GAM predicts that Tl2GeClBr3 (Immm, no. 71) (remark: doubtful) has an average ε_∞ of 5.494, an extinction coefficient at 589 nm of 0.409, a refractive index at a wavelength of 193 nm of 0.997 and a directionally averaged long-wavelength refractive index of 2.344. DFT (PBEsol) gives Rh8Fe2ScZrMg4 (I4/mmm, no. 139) an atomic volume of 15 Å³ per atom. MVS gives YMnRh2 (P4/mmm) a net spin moment of 1.2 μ_B/atom. DFT (r2SCAN) predicts that cobalt digermanide (Cmce, no. 64) (+2% [100] uniaxial strain) has an atomic volume of 14 Å³ per atom. vdW-DF3-opt2 predicts that Li2HfF6 (P-31m) has an atomic volume of 11 Å³ per atom. Experiment gives Li2HfF6 (P-31m) a volume of 11.06 Å³/atom (293 K, diffraction). hybrid DFT (HSE06) gives Yb4Sb2O (I4/mmm) (remark: 4f levels left out) a calculated smallest direct gap of 1.490 eV and a median optical transition energy E_med of 4.477 eV. DFT (PBEsol) gives CoAlSe3 (Cmc21, no. 36) an atomic volume of 18 Å³ per atom. PBE0 predicts that Sn2H2Cl4 (P21/c) (+2% biaxial strain in the (001) plane, other dimensions held) has a calculated smallest direct gap of 5.134 eV. DFT (PBEsol) gives Pt2NiCoAl6 (P3m1) an E_form of -0.7 eV/atom. DFT (r2SCAN) gives RhRu (P-3m1, no. 164) a density of states within about 0.2 eV of the Fermi energy of 1.158 states/eV per atom. DFT (r2SCAN) predicts that CaBeO2 (I-42d, no. 122) has an E_form of -2.9 eV/atom. PET-MAD-S 1.6+D3(BJ) (machine-learned potential) predicts that ordered In0.4Al0.6N (C2/m, no. 12) ((001) plane strained biaxially by -1%) has a ΔE vs. the undeformed cell of 2.605 meV per atom and a ⟨σ_∥⟩ (tension positive) of -4.301 GPa. DFT (PBEsol) predicts that SnZn3CdO6 (R3m, no. 160) has a lowest q = 0 optical phonon frequency ν_opt (minus sign if imaginary) of 43.21 1/cm. hybrid DFT (HSE06) predicts that ZrSr2O2Te2 (I4/mmm, no. 139) has a calculated energy band gap of 1.7 eV. MACE-MPA-0 (machine-learned potential) gives RhTi5 (C2/m, no. 12) (remark: without LO-TO splitting) a highest Γ-point phonon frequency of 257 1/cm. HSE03 predicts that InCo2Fe2 (R-3m, no. 166) has a net spin moment of 1.9 μ_B/atom. DFT (r2SCAN) gives CaBa2Se3 (P-3m1, no. 164) (constrained to the Ba2CaS3 lattice) a VRH shear modulus G of 30.23 GPa, a polycrystalline Young's modulus (Hill) of 78.67 GPa, an elastic stiffness constant C11 of 101.3 GPa, an elastic stiffness constant C12 of 38.67 GPa and an elastic stiffness constant C13 of 55.09 GPa. DFT (LDA) predicts that Pd4ZrW2Ge2Si2 (Immm, no. 71) has a density of states within about 0.4 eV of the Fermi energy of 0.584 states/eV per atom. r2SCANh gives Pb7Se6Te (C2/m, no. 12) a calculated energy band gap of 1.0 eV. DFT (PBEsol) predicts that orthorhombic lanthanum tantalate (+0.75% [001]/[100] shear strain) has a calculated smallest direct gap of 3.396 eV. DFT (LDA) gives ordered Mg0.5Cd0.5Se (P4/mmm, no. 123) an elastic stiffness constant C13 of 45.01 GPa, an elastic stiffness constant C33 of 134.9 GPa, an elastic stiffness constant C44 of 34.75 GPa, a ν (Hill average) of 0.279, a v_L (polycrystal) of 4.629 km/s and a polycrystalline shear wave velocity of 2.565 km/s. DFT (r2SCAN) gives CoTi2S4 (C2/m) (at 4 GPa) an atomic volume of 15 Å³ per atom. PBEsol+DMFT predicts that Mn3BaO4 (Cmmm, no. 65) has a largest screened d-shell local moment in the paramagnetic phase of 4.735 Bohr magnetons and a largest instantaneous d-shell moment m_inst of 4.762 Bohr magnetons. DFT (r2SCAN) predicts that Fe2Y4Cd3 (P2/m, no. 10) has a v_L (polycrystal) of 3.854 km/s, a polycrystalline shear wave velocity of 2.074 km/s and a Debye temperature derived from elastic moduli of 241.0 K. EV93 predicts that ZnCoSr3O6 (R-3c, no. 167) ((0001)-layered antiferromagnetic order) has a net spin moment of 0.0 μ_B/atom. GLLB-SC gives cuprous bromide (P63mc, no. 186) (pressurized to 3 GPa) a directionally averaged hole effective mass (harmonic mean) of 0.658 m_0. Experiment gives CuBr (F-43m) at ambient pressure a hole mass of 1.4 m_e (weighted average). DFT (LDA) gives LiCs2NF6 (Fm-3m, no. 225) (pressurized to 9 GPa) a calculated smallest direct gap of 3.007 eV. hybrid DFT (HSE06) predicts that Al2Cu6CoRu3 (Cm, no. 8) (remark: doubtful) has an atomic volume of 13 Å³ per atom. MACE-MPA-0 (machine-learned potential) predicts that CoNi2InSb (P-6m2) (+0.75% uniaxial strain along [1-100]) has an atomic volume of 16 Å³ per atom. r2SCAN+D3(BJ) gives ZrNb2SeTe5 (P3m1, no. 156) ((0001) plane strained biaxially by -1.2%) a lattice parameter a of 3.687 Å, a c of 20.29 Å, a crystallographic density D_x of 6.911 g cm⁻³, a mean nearest-neighbor separation of 2.780 Å, a shortest center-to-vertex distance in the Nb coordination polyhedron of 2.621 Å and a longest Nb–neighbour distance in the first coordination sphere of 2.815 Å. ωB97X predicts that α-lead monoxide has a calculated smallest direct gap of 7.450 eV. In experiments on it, the smallest direct gap is 2.84 eV (300 K, optical absorption). DFT (r2SCAN) predicts that ScVO3 (P63/mmc, no. 194) has an atomic volume of 12 Å³ per atom.